Simulation summary

compound	symmetry	system	functional	remark	result	lab value
scheelite-type ScVO4	I41/a	biaxially strained by -0.75% in the (001) plane	r2SCAN+D3(BJ)	without LO-TO splitting	top optical phonon 853 cm-1	unstrained ScVO4 (I41/a): highest zone-centre phonon = 826.1 cm⁻¹ (powder, Raman)
tetragonal Hf3Ag	P4/mmm	-	DFT (LDA)	doubtful	mean Fermi velocity 2.750 10⁵ m/s	-